First-principles data

* C18H12N2S2 (P-1), at 2 GPa: HSE06+D3(BJ) theoretical minimum vertical band gap 1.117 eV
* SrTa2O6 (P4/mmm): revTPSS average volume per atom 13.9 Å³/atom; vs measured: SrTa2O6 (Pnma): volume 13.12 Å³/atom (diffraction)
* MnPt3 (P4/mmm), +0.8% biaxial strain in the (001) plane: PBEsol+DMFT largest long-lived d-shell local moment in the paramagnetic state 3.606 μ_B, largest equal-time local magnetic moment of any d shell 3.762 μ_B
* SnPtS2Se2 (Pm, #6): GW (G₀W₀@r2SCAN) theoretical energy gap 1.15 eV
* TiMo3 (Fm-3m, #225): PET-OMat-S (machine-learned potential) average volume per atom 15.7 Å³/atom
* In2Ga5As5Sb2 (R3m), at 2 GPa: DFT-r2SCAN a-axis lattice constant 4.151 Å, cell length c 71.30 Å, density ρ 5.601 g/cm³, mean nearest-neighbour distance 2.490 Å, minimum distance from Ga to its nearest neighbors 2.427 Å, longest center-to-vertex distance in the Ga coordination polyhedron 2.612 Å
* AgInS2O8 (C2/m): DFT-r2SCAN median photon energy hν for optical transitions 11.70 eV
* KAgO2 (C2/m, #12): SevenNet-l3i5 (machine-learned potential) θD from the mean sound velocity 249.9 K
* ScPd5Al4 (P4/mmm): DFT-HSE06 average volume per atom 14.9 Å³/atom
* Pb5SnZnSe7 (R3m, #160), +2% axial strain in the [0001] direction: DFT-r2SCAN a-axis lattice constant 4.238 Å, cell length c 75.94 Å, density ρ 7.479 g/cm³, mean nearest-neighbour distance 2.892 Å, minimum distance from Zn to its nearest neighbors 2.629 Å, longest center-to-vertex distance in the Zn coordination polyhedron 3.066 Å
* Cd2Zn2Se3Te (C2, #5): vdW-DF-cx harmonic average of the effective mass of holes over crystal directions 0.185 m₀
* Fr4CuBr3 (Cmmm, #65): DFT-r2SCAN average volume per atom 52.0 Å³/atom
* Zr2NiSi (Pmmn, #59): DFT-PBEsol near-Fermi-level density of states (DOS, window half-width ≈ 0.4 eV) 0.920 states/eV per atom, E − E(Pmma ordering) -83.90 meV/atom
* HfNiGe (P-62m): DFT-r2SCAN near-Fermi-level density of states (DOS, window half-width ≈ 0.2 eV) 0.415 states/eV per atom, E − E(Pnma) 56.85 meV/atom
* WC-type NbN (P-6m2, #187), [1-100], [0001] shear strain component = +2.25%: DFT-HSE06 theoretical energy gap 0.00 eV; vs measured: unstrained NbN (Fm-3m): band gap 0 eV (a metal, no gap)
* B2 ZnY: DFT-r2SCAN compression modulus 66 GPa; vs measured: bulk modulus 64.2 GPa (single crystal, from single-crystal elastic constants)
* K2LiCrH6 (P-3m1): DFT-PBEsol electron band mass 1.53 m₀
* Pd2Ge (P4/nmm, #129): DFT-PBEsol compression modulus 172 GPa
* Ti3Fe2Ag (P4/mmm, #123): DFT (LDA) near-Fermi-level density of states (DOS, window half-width ≈ 0.2 eV) 0.762 states/eV per atom
* RuCu3Al6 (P3m1, #156): DFT-PBEsol lowest optical phonon frequency at Γ (imaginary shown as negative) 88.63 1/cm
* In2BPAs2 (Pm, #6): WC near-Fermi-level density of states (DOS, window half-width ≈ 0.4 eV) 0.089 states/eV per atom
* Hf2V3Co (R-3m, #166): MACE-MPA-0 (machine-learned potential) compression modulus 154 GPa
* Na2SiAsP (Ima2, #46): PBEsol+D3 harmonic average of the effective mass of holes over crystal directions 1.067 m₀
* SrInSn4 (Immm, #71): DFT-r2SCAN a-axis lattice constant 4.552 Å, length of lattice vector b 7.170 Å, cell length c 10.85 Å, density ρ 6.351 g/cm³, mean nearest-neighbour distance 3.111 Å